Compound  Space group  Case  Functional  Remark  Formation energy [eV/atom]  experiment
antimony(III) iodide  -  2D slab  SCAN  doubtful: it includes the strain energy of another functional's geometry  -0.5  -
arsenious sulfide  P-1  -  PBE+D3(BJ)  -  -0.2  As2S3 (amorphous): formation enthalpy -66.9 kJ/mol (298.15 K)
AlAs₂Ga₄InP₄  Cm  -  PBEsol  -  -0.4  -
BiLa₄Pt₄Sb₃  P-43m  -  PBEsol  -  -1.1  -
ordered Mg₀.₅Hg₀.₅S  P4/mmm  -  PBE  -  -0.7  -
niobium(IV) selenide  R-3m  -  LDA  -  -0.8  -
SnGe  F-43m  -  SevenNet-0 (machine-learned potential)  -  0.0  -
ordered PdSe₀.₅S₁.₅  Pc  -  r²SCAN  doubtful: it includes the strain energy of another functional's geometry  -0.3  -
PbSi₂Sn  P3m1  -  WC  -  0.3  -
GaIn₃Se₂Te₂  Cm  2D slab, 1 layer  LDA  -  -0.3  -
NbS₃SeTa  Pm  -  r²SCAN  doubtful: it includes the strain energy of another functional's geometry  -1.1  -
LaLuTe₆  Amm2  -  PBE+D3(BJ)  -  -1.0  -
GaAlNP  R3m  -  LDA  doubtful: it includes the strain energy of another functional's geometry  -0.5  -
C₅Ta₃W₃  Cm  -  PET-MAD-S 1.6 (machine-learned potential)  -  -0.3  -
GaO₆Sr₂V  Fm-3m  -  PBEsol  -  -2.7  -
GeSbScSeTe₃  Pm  -  rev-vdW-DF2  -  -0.6  -
Na2TaNbO6  P4/m  -  LDA  -  -3.0  -
WCr2Si6  C222  -  r²SCAN  doubtful: it includes the strain energy of another functional's geometry  -0.2  -
AlInK₂Te₄  I-42m  -  PBE+D3(BJ)  -  -0.8  -
CdHgS₆Zn₄  Pm  -  MACE-MPA-0+D3(BJ) (machine-learned potential)  -  -0.7  -
Al₃AsGa₂Sb₄  R3m  -  PET-MAD-S 1.6 (machine-learned potential)  -  -0.3  -
Bi₂Sb₄Te₉  C2/m  -  PBE+D3(BJ)  -  -0.2  -
GeHfSi₃Zr₃  Pm  -  PBE  -  -0.9  -
CuZn  R-3m  -  PBEsol  -  -0.1  CuZn (Pm-3m): formation enthalpy -23.9 kJ/mol, or -0.124 eV/atom